Simulation summary

Hf₃TaFe₈ [P3m1, trigonal] was studied in r2SCAN meta-GGA, where its max. atomic moment equals 2.57 Bohr magnetons, its J_s equals 1.04 T, its magnitude of the spin polarization at the Fermi level equals 16 % and its lowest energy among non-FM spin configurations, referenced to FM equals 46 meV per magnetic atom. As measured, Hf3TaFe8 (P63/mmc) has an ordered moment of 1.02 μB (for Fe, 2 K, neutron powder diffraction).
La₂RhZn [Amm2, orthorhombic] was studied in r2SCAN meta-GGA, where its mean atomic volume equals 26 Å^3/atom.
The (001) surface of ordered Hg₀.₄Cd₀.₄Zn₀.₂Te [I-4m2, tetragonal] (same facet, different termination) was studied in r2SCAN meta-GGA (remark: may be polar), where its surface energy per unit area equals 0.9 J/m2.
Within r2SCAN meta-GGA, the (110) surface of K2InBi [Pbcm] (remark: on (110), O next to K, H to Bi) is found to have an adsorption energy ΔE_ads of H₂O dissociated into neighboring fragments, calculated with r2SCAN of -0.55 eV.
Within r2SCAN meta-GGA, PtSnSi [F-43m, cubic] is found to have a mean atomic volume of 20 Å^3/atom.
Nb₁₈ZnSi₆C₅ [C2/m, monoclinic] (spin polarisation off) was studied in r2SCAN meta-GGA, where its mean atomic volume equals 15 Å^3/atom.
Within r2SCAN meta-GGA, Ti₂TcAl [Fm-3m, cubic] is found to have a mean atomic volume of 15 Å^3/atom.
The (110) surface of nickel monosilicide [Pmmn, orthorhombic] was studied in r2SCAN meta-GGA (remark: on (110), O next to Si, H to Ni), where its r2SCAN H₂O* dissociation barrier equals 0.69 eV, its H₂O dissociation barrier starting from the gas-phase molecule at the r2SCAN level equals 0.50 eV, its adsorption energy ΔE_ads of H₂O dissociated into neighboring fragments, calculated with r2SCAN equals -0.35 eV and its H₂O dissociation TS energy (r2SCAN) equals 0.505 eV.